[DFT-PBEsol] rorisite (CaFCl) (space group P4/nmm), (001) in-plane biaxial strain of -1.5% (remark: doubtful): directionally averaged hole effective mass (harmonic mean) = 6.625 m_0
[DFT-PBEsol] TaWRuC (space group P-6m2): intrinsic resistivity at 300 K = 34.7 μΩ·cm
[r2SCAN+rVV10] B2NAs (space group P-4m2), +2% biaxial strain in the (001) plane: computed electronic band gap = 0.17 eV
[DFT-PBEsol] magnesite (magnesium carbonate), (0001) in-plane biaxial strain of +0.5%: min. optical phonon freq. at Γ (imag. as negative) = 212.8 cm⁻¹, lattice thermal conductivity (κxx + κyy + κzz)/3 at 300 K = 15.53 W m⁻¹ K⁻¹, κph(300 K) perpendicular to the c axis = 15.62 W m⁻¹ K⁻¹, c-axis lattice thermal conductivity at 300 K = 15.35 W m⁻¹ K⁻¹, lattice thermal conductivity (κxx + κyy + κzz)/3 at 300 K with one isotope per element = 15.89 W m⁻¹ K⁻¹ [measured: unstrained MgCO3 (R-3c): thermal conductivity = 7.32 W/(m K) (polycrystal, 99% dense, 308 K, steady state); unstrained MgCO3 (magnesite, R-3c): thermal conductivity = 5.84 W/(m K) (293 K), thermal conductivity = 5.83 W/(m K)]
[DFT-PBEsol] ZnTe (space group F-43m), at 2 GPa: electron band mass = 0.09 m_0 [measured: ZnTe (cubic (Td), F-43m) at ambient pressure: electron mass = 0.12 m_e (single crystal)]
[DFT-PBEsol] B1 barium oxide: average volume per atom = 20.9 Å³ per atom
[BLYP] gold, (110) in-plane biaxial strain of +1.5%: average volume per atom = 20.0 Å³ per atom [measured: unstrained Au (Fm-3m): volume = 16.88 Å³/atom (293 K, diffraction)]
[PET-MAD-S 1.6 (machine-learned potential)] WHfC (space group P3m1): average volume per atom = 13.8 Å³ per atom